* monoclinic Ge1 In2 Li2 Se6 (Cc, monoclinic), r2SCAN+rVV10 optimized structure: G₀W₀@r²SCAN, plus r²SCAN's shift by spin-orbit coupling calculated band gap 2.66 eV [expt.: band gap = 2.3 eV (powder)]
* BaIrO3 (Pm-3m): PBE+D3 average volume per atom 13.1 A^3/atom [expt.: volume = 13.79 Å³/atom (diffraction)]
* alpha-K2Hg3Sn2S8: r²SCAN+D4 average volume per atom 27.5 A^3/atom [expt.: volume = 27.20 Å³/atom (293 K, diffraction)]
* cubic Pr1 Pt2 (Fd-3m, cubic): B3LYP E_form -1.20 eV per atom